With HSE06@PBE, we obtain for a (11-20)-oriented surface of gallium aluminum antimonide (Ga2AlSb3) (P3m1) (6.6 Å film) a theoretical band gap of 0.6 eV.
With HSEsol, we obtain for a (11-20)-oriented surface of Al2CS (R3m) (5.1 Å film) (remark: doubtful: the step to a band edge, which was taken from another method's bands, may not hold here) a theoretical band gap of 0.8 eV.
Calculations on CsBiMo2O8 (P-3m1) with LAK yield a theoretical band gap of 4.0 eV.
Calculations on Bi2Te2S (R3m) with DFT-PBEsol yield a theoretical band gap of 0.5 eV. In experiments on Bi2Te2S (R-3m), the band gap is 0.22 eV (polycrystal, from the Seebeck coefficient against temperature).